First-principles data

- aqueous-phase Zr–O bond scission by HF + H3O⁺ in the ZrO2 model cluster ZrF3-OZr(OH)3, 3 extra explicit H2O, [preassociated etchant] = 1 M, via initial coordination of the entering group to the metal: LC-ωPBE-D3(BJ)/SMD//B3LYP-D4 (remark: this method missed its lab check; the change with temperature is unreliable; the metal has fewer neighbors than in many solids, so may react far more easily than its film; the metal may hold too few waters; ωB97M-V's barriers on metals are below measured ones; forms with a further bridge, which can be much lower, were left out) log10 of the pseudo-first-order Eyring rate constant per bond in s⁻¹ at 80 °C and 1 mol/L preassociated etchant 4.2
- C in Fd-3m, As_C, most stable geometry for each charge state: HSE hydrostatic strain-induced shift in formation energy for charge state q = 0 at ΔV/V = -1.5% 516 meV, hydrostatic strain-induced shift in formation energy for charge state q = 0 at ΔV/V = +1.5% -504 meV, formation energy relative to the unstrained crystal at -2% biaxial strain in the (001) plane, most stable orientation, defect charge 0 1081 meV, formation energy relative to the unstrained crystal at +2% biaxial strain in the (001) plane, most stable orientation, defect charge 0 -1466 meV, change in defect formation energy at -1% strain under uniaxial stress along [110] for charge state 0, most favorable orientation 248 meV, change in defect formation energy at +1% strain under uniaxial stress along [110] for charge state 0, most favorable orientation -433 meV
- gaseous MoCl5(NHtBu)⁺, doublet, rearranged, cation of: (tert-butylamido)pentachloromolybdenum: ωB97X-D3(BJ) (remark: the ion is at best metastable) ZPE 4.050 eV
- α-cristobalite SiO2(101) at a single-silanol coverage of 4.9 groups/nm², etch step (*O)3Si(OCH3) + HCl(g) → (*O)2SiCl(OCH3) + *OH (HCl breaking the Si-O back bond), 1.63 nm² surface cell: r²SCAN+rVV10 Si-Cl distance at the transition state (a bond that the reaction forms) 2.39 Å, O-H distance at the transition state (a bond that the reaction forms) 0.98 Å, scissile Cl–H bond length in the transition structure 2.13 angstrom, scissile Si–O bond length in the transition structure 1.88 angstrom
- a-Si3N4 slab carrying 4.3 F and 4.3 NH per nm² of surface, etch step (*N)SiF3 + HF(g) + HF(g) → *NH + HF(g) + SiF4(g) (HF breaking the last Si-N back bond, with a second HF as the proton's relay; once the site has reacted with 2 HF), Si site, reactant r(Si-F) = 1.57, 1.57, 1.58 Å and r(Si-N) = 1.68 Å, rupture of the 1.68 Å bond, A_cell = 1.16 nm²: r²SCAN+rVV10 (remark: a lower adsorbed state, with the proton already passed, may exist; one patch of a glass that a learned potential made; one site of one small amorphous model; the reference surface relaxed to a lower form; the surface is metastable, as it has a lower form) zero-point vibrational energy (ZPVE) correction to the barrier height from the adsorbed state -0.05 eV, ΔZPE for co-adsorption of both molecules prior to reaction 0.14 eV
- splitting of adsorbed SiCl3N(C(CH3)(NCH3))(CH3) into surface-bound SiCl3 and N,N'-dimethylacetamidinate fragments on the NiSi(111) face terminated by both nickel and silicon, Me-amd: N,N'-dimethylacetamidinate: r²SCAN+rVV10//rev-vdW-DF2 (remark: the same calculation in rev-vdW-DF2 missed its lab check; only an estimate, as no saddle converged) transition-state energy relative to the gas-phase reactant -0.70 eV
- anatase TiO2 in I41/amd, interstitial Mo: r²SCAN Bader charge on Mo for defect charge state q = +6 2.83 e, Bader charge on Mo for defect charge state q = +5 2.52 e, Bader charge on Mo for defect charge state q = +3 2.01 e
- P42/mnm SnO2 with [W_Sn] = 1.7×10²¹ cm⁻³ (6.25% of Sn sites), periodic neutral impurities, r2SCAN lattice of the undoped host, spin-orbit coupling neglected: TASK on r²SCAN geometries (remark: not checked against measurements; dopant states pin the Fermi level, so the carrier count is an estimate) mean energy of the third-lowest majority-spin W d level in the conduction band (above the valence band edge) 4.18 eV, bottom of the third-lowest majority-spin W d level in the conduction band (above the valence band edge) 4.15 eV, top of the third-lowest majority-spin W d level in the conduction band (above the valence band edge) 4.20 eV, filling of the third-lowest majority-spin W d level in the conduction band 0.0 %, share on W of the third-lowest majority-spin W d level in the conduction band 77 %
- (CH3)3CN* adlayer on hexagonal MoSi2(10-11) (Si termination), surface cell area 1.07 nm²: optB88-vdW//rev-vdW-DF2 (remark: not checked against measurements; the surface itself rearranges; a forced packing, past saturation; may be far too high, as forms that rebuild the surface were set aside) mean formation energy per adsorbate at 5.6 per nm², referenced to CH4(g), NH3(g) and H2(g) 3.74 eV
- amorphous form of InGaZnO4, O vacancy (charge +1; the missing O was bonded to 2 In, 1 Ga and 1 Zn; nearest metals Zn at 2.2 Å, In at 2.2 Å, In at 2.4 Å, Ga at 2.8 Å and Zn at 3.2 Å): LAK on r²SCAN geometries (remark: not checked against measurements; a learned potential made the glass; it may ionize in a larger cell; this form is never the stable one in HSE06) standard deviation σ of the entire In, Ga and H hyperfine pattern in ESR 331.6 mT, RMS field spread σB of the whole In, Ga and H EPR hyperfine pattern about its center of gravity (largest single-nucleus contribution excluded) 34.9 mT, spin-density participation ratio normalised to a cell of about 170 atoms 0.054
- gaseous MoO(acac), name: (acetylacetonato)oxomolybdenum: ωB97M-V//ωB97X-D3(BJ) (remark: a ground state's spin is unsure) Mo 4d weight in the hole orbital created by vertical ionization 83 %, C 2p weight in the hole orbital created by vertical ionization 15 %, RMS radius of the orbital vacated by vertical ionization 1.6 angstrom
- hydroxylated α-Al2O3(0001) surface with 15.3 bridging OH groups per nm², band of the bend of OH bonded to two Al (mixed with the bend of OH bonded to two Al and Hf; the highest in wavenumber of 4 such; one mode per cell) at the reacting site after the step O-H* + Hf(MeCp)2Me(OMe) → O-Hf(MeCp)2(OMe)* + CH4, cell area 1.4 nm²: GGA-PBEsol (remark: such values missed their lab check in r2SCAN+rVV10; the product may have lower forms) harmonic vibrational frequency 1023 cm-1
- a shorted capacitor of polar (Pca21) ZrO2 (111) between Rh(111) electrodes, 6 cation planes thick, fcc Rh strained to fit the film, abrupt single-domain model, polarization counted from cubic fluorite: LDA on r²SCAN+rVV10 geometries (remark: the same calculation in HSE06 missed its lab check) n-type Schottky barrier with polarisation pointing away from the interface 1.59 eV, electron Schottky barrier height with polarization pointing toward the interface 1.69 eV, p-type SBH (polarization away from the interface) 2.19 eV, Φp (P pointing toward the interface) 2.08 eV
- 2D GeS (monolayer, SnS prototype), at +4% biaxial strain, in a form with the polar displacement turned along the zigzag axis, on the polar form's lattice: r²SCAN (remark: not checked against measurements) energy difference ΔE relative to the polar phase 1055.83 meV per 4-atom cell
- the gas-phase ligand exchange Ga(CH3)3 + AlI3 → Ga(CH3)2I + Al(CH3)I2: ωB97X-D3(BJ) ΔSr(T = 298 K, P = 1 bar) 24.6 J/(mol K), zero-point energy difference (products minus reactants) 1.3 kJ mol⁻¹
- amorphous gallium-zinc oxide (1:5 Ga:Zn), O atom (of those within 4 Å) whose 1s level changes most at an O vacancy holding one H (charge +1): HSE06 ΔSCF on r²SCAN geometries (remark: not checked against measurements; a learned potential made the glass; without the cell's charged background, about 0.2 eV higher per unit of positive charge; some sites include a lasting rearrangement of the glass) O 1s BE shift vs. the defect-free film's O mean (average of 6 sites) 0.18 eV, Eb(O 1s, lowest of 6 sites) − Eb(O 1s, defect-free film mean) -0.53 eV, O 1s chemical shift with respect to the average O 1s binding energy in the defect-free film, highest of 6 sites 0.86 eV
- ruthenium (0001) surface with an ordered (2×2) oxygen adlayer in hcp hollows at 1/4 monolayer coverage, HfCl4 adsorbed, 1.01 nm² supercell: r²SCAN+rVV10 (remark: not checked against measurements) energy change on adsorption of the intact molecule (negative if bound) -2.82 eV
- gas-phase reaction GeMe2 → GeMe + Me: PBE0-D3(BJ) (remark: a structure keeps a stray imaginary mode) reaction enthalpy for bond cleavage at 298 K 261.7 kJ mol⁻¹, reaction entropy change at 298 K, 1 bar 139 J/(mol K)
- rutile SnO2, nearest-neighbor V_Sn–H_i pair, charge -3, atom: O with 1 H at 0.99 Å and 2 Sn at 2.05 to 2.09 Å, 1.0 Å from the defect: r²SCAN ground-state partial charge on oxygen from Bader analysis -1.33 e, defect-induced change in the Bader charge on oxygen -0.04 e
- dissociation of SiIN(CH3)2* into SiN(CH3)2* and I* on the Si-terminated HfSi(210) surface (lattice parameters b < c < a): optB88-vdW//rev-vdW-DF2 (remark: the same calculation in rev-vdW-DF2 missed its lab check; no saddle was found on the path) energy of the highest point on the proposed path relative to the adsorbed reactant 0.13 eV
- gaseous GeH2(OH2)⁺, doublet, cation of: aquadihydridogermanium: ωB97X-D3(BJ) central atom–ligand distance d(Ge–H) 1.534 angstrom, distance between Ge and O 2.000 angstrom, angle H-Ge-H 119 °, hydrogen–germanium–oxygen angle 96 °
- RuAl in Pm-3m, at a fixed hydrostatic pressure of −2 GPa: GGA-PBEsol a-axis length 2.986 angstrom [expt.: RuAl (Pm-3m) at ambient pressure: a = 2.992 Å (quoted from Fleischer et al.)]
- pristine tungsten (110) substrate, F atom (in F5W; bonded to W) of the adsorbed product of the step WF6 → WF5* + F*, θ = 0.88 nm⁻²: PBEsol ΔSCF on r²SCAN+rVV10 geometries (remark: not checked against measurements; the product may have lower forms) ΔBE(F 1s) vs. F bonded to W in WF6(g) (adsorbate-free surface work function Φ added) -5.20 eV
- interstitial O in amorphous In-Ga oxide (In:Ga = 1:1), at a site where it rests at charge 0 as a peroxide ion, with O bonded to Ga at 1.92 Å, Ga at 2.08 Å, In at 2.56 Å, and O bonded to Ga at 2.07 Å, In at 2.12 Å, Fermi level at the conduction band minimum, against ½O2: DD-PBE0 (remark: a learned potential made the glass; not checked against measurements, and a related check on crystals missed; one site in one model) formation energy in charge state 0 1.19 eV, formation energy in charge state -2 -1.03 eV